Calculations on PtPdCo3 (Imm2) with EAM (force field) yield a V/N of 12.7 A^3/atom.
With SOGGA11, we obtain for Li₄UO₅ (I4/m) a V/N of 9.3 A^3/atom.
With PET-OMat-S (machine-learned potential), we obtain for ordered Sn₀.₅Ge₀.₅S₀.₅Se₀.₅ (Pmmn) a V/N of 24.8 A^3/atom.
Experiment gives unstrained NiSe2 (Pa-3) a volume of 17.67 Å³/atom (diffraction). Calculations on NiSe2 (C2/m) (+2.4% biaxial strain in the (001) plane) with GGA-PBEsol yield a V/N of 17.6 A^3/atom.
Calculations on In₅C₃N (P6₃mc) (+1.5% biaxial strain in the (10-10) plane) with GGA-PBEsol yield a V/N of 16.8 A^3/atom.
Calculations on CuAgB₂Se₄ (I-4) (+1.5% biaxial strain in the (001) plane) with r²SCAN yield a V/N of 18.2 A^3/atom.
Calculations on SnPbGe₄Si₁₀ (Amm2) (-0.75% biaxial strain in the (010) plane) with GGA-PBEsol yield a V/N of 22.2 A^3/atom.
Calculations on SnHg₄SeTe₄ (Imm2) with r²SCAN+rVV10 yield a V/N of 35.3 A^3/atom.